{"formula": "ordered Mg₀.₇₅Hg₀.₂₅Se", "sg": "Pmn2₁", "xc": "HSE06 hybrid DFT", "theoretical band gap [eV]": 2.57}
{"formula": "Cu₁₇Hg₇Ge₇PS₃₂", "sg": "P-42m", "xc": "r2SCANh", "theoretical band gap [eV]": 0.95}
{"formula": "LiCo2O4", "sg": "Imma", "xc": "r2SCAN+U", "theoretical band gap [eV]": 1.36}
{"formula": "erbium vanadium boride ErV₁₇B₃₆", "sg": "P6/mmm", "xc": "r2SCAN meta-GGA", "remark": "4f levels left out", "theoretical band gap [eV]": 0.00}
{"formula": "Si₂(CN₂)N₂", "sg": "Aea2", "xc": "HSEsol", "theoretical band gap [eV]": 5.70}
{"formula": "Ba3SrZr2Nb2O12", "sg": "R-3", "xc": "HSE06 hybrid DFT", "theoretical band gap [eV]": 1.85}
{"formula": "BaMg₃GeBiI", "sg": "P-3m1", "xc": "HSE06 hybrid DFT", "theoretical band gap [eV]": 0.83}
{"formula": "calcium vanadium oxide Ca₅V₄O₁₅", "sg": "P321", "xc": "DD-RSH-CAM", "theoretical band gap [eV]": 3.69}
{"formula": "GeSi₂O₆", "sg": "Pnma", "xc": "HSE06 hybrid DFT", "theoretical band gap [eV]": 6.03}
{"formula": "barium magnesium zinc telluride BaMg₁₆Zn₁₅Te₃₂", "sg": "P-42m", "xc": "HSEsol", "theoretical band gap [eV]": 2.38}
{"formula": "Ni₁₆Ge₁₅Sb", "sg": "Pm", "xc": "r2SCAN meta-GGA", "theoretical band gap [eV]": 0.00}
{"formula": "ordered Ga₀.₅Al₁₅.₅Sb₁₉", "sg": "R3", "xc": "HSE06 hybrid DFT", "theoretical band gap [eV]": 1.19}
{"formula": "lithium silver bromide LiAg₅Br₆", "sg": "P3m1", "xc": "HSE06 with spin-orbit coupling", "theoretical band gap [eV]": 2.24}
{"formula": "ordered HfGe₀.₅Si₀.₅", "sg": "Pmma", "xc": "r2SCAN meta-GGA", "theoretical band gap [eV]": 0.00}
{"formula": "koechlinite (Bi₂MoO₆)", "xc": "HSE06 hybrid DFT", "theoretical band gap [eV]": 3.21, "experimental value": "band gap = 2.56 eV (orthorhombic Aurivillius, powder, UV-vis diffuse reflectance)"}
{"formula": "uranium oxytetrafluoride (UOF₄)", "sg": "Cmc2₁", "xc": "HSE06+D3", "theoretical band gap [eV]": 4.40}